EV93 predicts that chalcopyrite CuBS2 (+1% [110] uniaxial strain) has a computed E_g^dir of 1.913 eV. As measured, CuBS2 (I-42d) has an optical gap of 3.61 eV (at an unstated temperature, by diffuse reflectance, on a powder). r²SCAN+D3(BJ) gives Cd2SrRb2S4 [No. 12] ((001) in-plane biaxial strain of +2%, no out-of-plane cell relaxation) a computed E_g^dir of 2.108 eV. HISS+SOC gives SAt [No. 2] (lattice fixed to that of SeAt) a computed E_g^dir of 1.935 eV. CAM-B3LYP gives SrGeAs2O8 [No. 12] a computed E_g^dir of 8.367 eV, a G_Hill of 50.84 GPa, a VRH Young's modulus of 123.8 GPa, a Poisson's ratio (Voigt–Reuss–Hill average) of 0.218, an isotropic aggregate V_P of 5.568 km s⁻¹ and an isotropic aggregate V_S of 3.345 km s⁻¹. DD-PBE0 predicts that Al2PAs [P3m1] (at 1 GPa) has a computed E_g^dir of 2.643 eV. MS2 predicts that RuVAs [No. 216] has a computed E_g^dir of 1.380 eV. M06-SX predicts that MgAsSe2Br [No. 12] (lattice fixed to that of MgSbSe2Br) has a computed E_g^dir of 1.951 eV. DD-r²SCANH gives AlAuS2 [No. 84] a computed E_g^dir of 5.208 eV. M05-2X predicts that Pb2Cd2SSe3 [No. 156] has a computed E_g^dir of 4.127 eV. rev-vdW-DF2 gives Sn5SrTe6 [No. 12] a computed E_g^dir of 0.447 eV. HSE06 predicts that Pt2TiO6 [No. 162] (lattice fixed to that of HfPt2O6) has a computed E_g^dir of 2.257 eV. HSE06 gives ullmannite-type IrSbSe a computed E_g^dir of 2.077 eV.